DFT-LDA predicts that Ni3Pd (Pmm2, No. 25) has a density of states N(E) averaged over approximately EF ± 0.2 eV of 1.952 states/eV per atom, a mean Fermi speed of 1.750 10⁵ m/s, an electron spin polarization in an energy window around EF of -79.40 % and a largest local magnetic moment (spin contribution) of 0.668 μB.
DFT (PBEsol) gives CuCoPtNi (Pmmm) a formation energy of 0.01 eV per atom.
PW91 gives TiO2 (P42/nmc, No. 137) an atomic volume of 10.2 Å3/atom. Experiment gives TiO2 (P42/mnm) a volume of 10.40 Å³/atom (diffraction).
DFT (PBEsol) gives ordered AlP0.5As0.5 (R3m, No. 160) an electron effective mass of 0.32 m_0.
MACE-MPA-0 (machine-learned potential) gives HfNb5N6 (C2/m, No. 12) an atomic volume of 11.2 Å3/atom.
PBEsol+D3(BJ) predicts that an ultrathin sheet of CaH2O2 has a minimum optical phonon frequency ω_min at the Γ point (imaginary modes negative) of 241.3 cm^-1.
r2SCAN meta-GGA gives AuInTeSe (R3m, No. 160) (in the unit cell of AuBiTeSe) an average nearest-neighbor distance ⟨dNN⟩ of 2.817 Å and an average distance from the In site to its 6 nearest neighbors of 3.031 Å.
DFT (PBEsol) gives Co3Al5 (Pm, No. 6) (-2% equibiaxial strain in (001)) (remark: doubtful) a strain energy of 10.30 meV atom⁻¹.
DFT (PBEsol) predicts that Co2PtCu4 (R3m, No. 160) (-2.4% equibiaxial strain in (0001)) has an atomic volume of 11.5 Å3/atom.
DFT (PBEsol) gives TiCoNi2Si4 (Pm, No. 6) a density of states N(E) averaged over approximately EF ± 0.2 eV of 0.567 states/eV per atom.
r2SCAN meta-GGA predicts that TiAu2 (I4/mmm, No. 139) (+1.6% equibiaxial strain in (001)) has a net magnetization of 0.16 μB per atom.
GFN1-xTB (tight binding) gives MgCdGa4O8 (F-43m) (-2% biaxial strain in the (001) plane) an atomic volume of 11.4 Å3/atom.
PBEsol+U predicts that CuAuRe2O8 (I-4, No. 82) has a directional harmonic mean hole mass ⟨1/mh*⟩⁻¹ of 1.583 m_0.
mBJ gives ordered Cd0.8Zn0.2Se (I-4m2, No. 119) a calculated lowest direct band-gap energy E_dir of 1.996 eV.
DFT (PBEsol) gives Ti4Al2CN (P-3m1, No. 164) (uniaxially strained by -0.5% along [1-100]) a unit cell dimension a of 2.994 Å, a c of 13.58 Å, a density of 4.264 g/cm^3, an average nearest-neighbor distance ⟨dNN⟩ of 2.260 Å, a shortest Ti–neighbor distance in the first coordination shell of 2.066 Å and a maximum first-shell Ti–neighbour separation r_max of 2.081 Å. Measurements on unstrained Ti2AlC0.5N0.5 (alloy, 211 MAX phase, P63/mmc) find a density of 4.2 g/cm³.
BLYP predicts that ordered PbS0.5Se0.5 (P4/mmm, No. 123) (+3% strain along the [001] axis, no transverse cell relaxation) has a minimum optical phonon frequency ω_min at the Γ point (imaginary modes negative) of -84.84 cm^-1.
PET-OMat-S (machine-learned potential) gives RhNiCu (I4mm) (+1% biaxial strain in the (001) plane) a strain energy of 1.244 meV atom⁻¹ and a mean in-plane normal stress in the tension-positive convention of 1.598 GPa.
DFT (PBE) gives Hf2Ti2CN3 (R3m, No. 160) an atomic volume of 10.9 Å3/atom.
HSE06 hybrid DFT gives W4S5Se3 (Pm) (Pm order with 45% unlike pairs) (remark: doubtful: it includes the strain energy of another functional's geometry) an E_rel (reference: Pm ordering, 35% unlike pairs) of -6.710 meV atom⁻¹.
PET-OMat-S (machine-learned potential) gives PbFe2TiO6 (R3, No. 146) a bulk modulus B of 145 GPa.
PBE+D3(BJ) predicts that ZrSnS4 (P-3m1, No. 164) has an atomic volume of 22.2 Å3/atom.
r2SCAN meta-GGA gives L12 MnZn3 (in the unit cell of VZn3) a density of states N(E) averaged over approximately EF ± 0.2 eV of 0.472 states/eV per atom, a mean Fermi speed of 6.523 10⁵ m/s, an electron spin polarization in an energy window around EF of -43.08 % and a largest local magnetic moment (spin contribution) of 3.536 μB. As measured, unstrained MnZn3 (α) has an ordered moment of 2.5 μB (for Mn, neutron diffraction).
MEAM (force field) predicts that MnFeNi2 (Pmmm) has an atomic volume of 11.6 Å3/atom.
PET-OMat-S (machine-learned potential) predicts that In2AlP3 (I-4m2, No. 119) has a VRH shear modulus G of 36.14 GPa, a modulus of elasticity (Hill average) of 91.69 GPa, an elastic modulus C11 of 122.3 GPa, an elastic modulus C12 of 27.20 GPa, an elastic modulus C13 of 49.93 GPa and an elastic modulus C33 of 95.90 GPa.
PW91 predicts that rock-salt GeSe (Fm-3m, No. 225) has a VRH shear modulus G of 44.44 GPa, a modulus of elasticity (Hill average) of 106.6 GPa, an elastic modulus C11 of 160.1 GPa, an elastic modulus C12 of 8.67 GPa, an elastic modulus C44 of 30.63 GPa and a νH of 0.200.
r2SCAN+rVV10 predicts that SnSi2Ge3 (Cc, No. 9) (+1.5% equibiaxial strain in (001)) has a directional harmonic mean hole mass ⟨1/mh*⟩⁻¹ of 0.109 m_0.
PET-OMat-S (machine-learned potential) predicts that ordered Hf0.5Ti0.5N (P-6m2, No. 187) has a VRH shear modulus G of 131.8 GPa, a modulus of elasticity (Hill average) of 334.0 GPa, an elastic modulus C11 of 433.3 GPa, an elastic modulus C12 of 129.4 GPa, an elastic modulus C13 of 107.2 GPa and an elastic modulus C33 of 619.7 GPa.
HSE06@PBE predicts that Ga2SeS (P63mc) (-1.5% biaxial strain in the (0001) plane) has a calculated E_gap of 2.19 eV.
DFT (PBEsol) gives Na2CoGeO4 (Pmn21, No. 31) (treated as non-magnetic) a unit cell dimension a of 6.628 Å, a cell parameter along the b axis of 6.026 Å, a c of 5.220 Å, a density of 3.848 g/cm^3 and an average nearest-neighbor distance ⟨dNN⟩ of 1.910 Å.
DFT (PBE) predicts that Pb3ZrTi2O9 (Cmmm, No. 65) (remark: doubtful: it includes the strain energy of another functional's geometry) has a formation energy of -2.31 eV per atom.
MACE-MPA-0 (machine-learned potential) predicts that PtCdS2 (P4/mmm, No. 123) has a bulk modulus B of 110 GPa.
PET-MAD-S 1.6 (machine-learned potential) predicts that VSiC2 (P3m1) has a VRH shear modulus G of 106.4 GPa, a modulus of elasticity (Hill average) of 273.3 GPa, an elastic modulus C11 of 374.9 GPa, an elastic modulus C12 of 111.0 GPa, an elastic modulus C13 of 134.6 GPa and an elastic modulus C33 of 394.7 GPa.